Simulation summary

Ti₈C₅ [R-3m] | DFT-r2SCAN | electrical resistivity at 300 K 43.5 uOhm cm
Th₂CN [R-3m] | DFT-r2SCAN | electrical resistivity at 300 K 26.0 uOhm cm
211 MAX phase Nb₂AlC | DFT-r2SCAN | electrical resistivity at 300 K 16.2 uOhm cm; vs observed: resistivity 39 μΩ cm (295 K)
Rh2ZrSi [Cmcm] | DFT-PBEsol | electrical resistivity at 300 K 37.9 uOhm cm